Crystal & Space group & Case & Functional & Remark & Result & observed \\
\hline
TiAl$_{2}$Si & I4/mmm & - & DFT (r2SCAN) & - & volume 14.8 Å³ per atom & - \\
CsCuF$_{4}$ & I4/mcm & - & r2SCAN+rVV10 & - & volume 18.6 Å³ per atom & - \\
LiZn4P3 & R-3m & - & hybrid DFT (HSE06) & - & theoretical least direct gap 1.83 eV & - \\
Sn$_{3}$Se$_{2}$I$_{2}$ & R$\bar{3}$m & - & optB86b-vdW & - & energy of formation -0.47 eV per atom & - \\
Sr$_{3}$GeN & Pnma & - & r2SCAN+rVV10 & - & density 4.35 g/cm³; energy above competing phases 21 meV/atom; cohesive energy 3.66 eV/atom; states at Fermi level 0.22 per eV per atom & - \\
RbTlI$_{6}$ & Pmn2$_{1}$ & - & hybrid DFT (HSE06) & - & theoretical least direct gap 2.40 eV; theoretical band gap with spin-orbit coupling 2.13 eV & - \\
TlSbF$_{6}$ & R$\bar{3}$ & - & G0W0@r2SCAN (with r2SCAN's spin-orbit coupling added) & - & theoretical least direct gap by G0W0 with spin-orbit coupling 7.99 eV; theoretical excess of the least direct gap over the band gap by G0W0 with spin-orbit coupling 0.21 eV & - \\
BaSrTl6 & P4/mmm & - & DFT (PBE) & - & net moment 0.00 μB per atom & - \\
Bi2Sb2Te3 & R-3m & - & DFT (r2SCAN) & - & volume 34.5 Å³ per atom & - \\
CaTa$_{3}$H$_{6}$ & P$\bar{4}$m2 & - & DFT (r2SCAN) & - & net moment 0.00 μB per atom & - \\
Li$_{2}$NH & Pmmn & - & r2SCAN+D3 & - & volume 7.8 Å³ per atom & - \\
BaAg$_{2}$S$_{2}$ & P$\bar{3}$m1 & gap: HSE06, wavelength: 589, thickness: 500 & r2SCAN with independent particles and HSE06's gap, where absorption reaches 1 per μm & - & photon energy at which absorption reaches 1 per μm 2.01 eV & - \\
Th$_{3}$ZrO$_{8}$ & I$\bar{4}$2m & - & DFT (r2SCAN) & - & net moment 0.00 μB per atom & - \\
Mg$_{2}$InSbO$_{6}$ & R3 & - & G0W0 with spin-orbit coupling & - & theoretical band gap 4.79 eV & - \\
Hf$_{3}$Nb$_{3}$H & Pmm2 & - & DFT (r2SCAN) & - & theoretical band gap 0.00 eV & - \\
M'-LuTaO4 & P2/c & - & DFT (r2SCAN) & - & volume 11.9 Å³ per atom & volume 11.92 Å³/atom (diffraction) \\
TaWTe$_{4}$ & Pmn2$_{1}$ & - & rev-vdW-DF2 & - & density 9.33 g/cm³; energy above competing phases 4 meV/atom; states at Fermi level 0.40 per eV per atom & - \\
Ba$_{3}$MnN$_{3}$ & P6$_{3}$/m & - & r2SCAN+rVV10 & - & energy of formation -0.89 eV per atom & - \\
NP-LaPtSn & - & - & DFT (r2SCAN) & - & density 10.37 g/cm³; energy above competing phases 14 meV/atom; cohesive energy 5.44 eV/atom; states at Fermi level 0.67 per eV per atom & - \\
Ir$_{2}$BeAl & Fm$\bar{3}$m & - & DFT (r2SCAN) & - & energy of formation -0.83 eV per atom & - \\
AgBiCdSe3 & P3m1 & - & DFT (r2SCAN) & - & energy of formation -0.42 eV per atom & - \\
KSb3O4I2 & P1 & - & DFT (r2SCAN) & - & density 4.87 g/cm³; energy above competing phases 53 meV/atom; cohesive energy 3.51 eV/atom & - \\
TaB & I41/amd & - & PBEsol, quasi-harmonic to first order & - & mean linear thermal expansion at 300 K by PBEsol 5.0 10⁻⁶/K; mean linear thermal expansion from 300 to 1000 K by PBEsol 6.1 10⁻⁶/K; mean Grüneisen parameter at 300 K by PBEsol 1.59 & - \\
NaCa$_{2}$ReO$_{6}$ & R$\bar{3}$ & - & hybrid DFT (HSE06) & - & theoretical band gap 3.73 eV & - \\
PrCdCo$_{2}$O$_{6}$ & R32 & - & DFT (r2SCAN) & 4f moments left out; the magnetic order is undecided & net moment 0.36 μB per atom & - \\
CeHgN2 & R-3m & - & DFT (r2SCAN) & - & net moment 0.00 μB per atom & - \\
In$_{2}$TaSe$_{2}$ & R3m & - & phonons alone in PBEsol, at 300 K & - & mean free path of electrons at 300 K 6.3 nm & - \\
CaSn$_{6}$Te$_{2}$ & P$\bar{3}$m1 & - & DFT (PBEsol) & - & volume 29.6 Å³ per atom & - \\
TaCdPbBi & P4/nmm & - & DFT (r2SCAN) & - & density 11.80 g/cm³; energy above competing phases 154 meV/atom; cohesive energy 3.38 eV/atom; states at Fermi level 0.46 per eV per atom & - \\
Pt$_{4}$ZnInSi & P4/mmm & - & a learned potential, on a structure that the potential relaxed and DFT didn't & - & volume by a learned potential, on a structure that it relaxed and DFT didn't 15.36 Å³ per atom; formation energy by a learned potential, on a structure that it relaxed and DFT didn't -0.565 eV per atom; energy above rivals by a learned potential, on a structure that it relaxed and DFT didn't 51 meV per atom & - \\
Sc4N3S & C2/m & - & phonons alone in r2SCAN, at 300 K & - & mean free path of electrons at 300 K in r2SCAN 10.6 nm & - \\
RbSbCl$_{6}$ & C2/c & - & r2SCAN+rVV10 & - & density 3.19 g/cm³; energy above competing phases -85 meV/atom; cohesive energy 2.80 eV/atom & - \\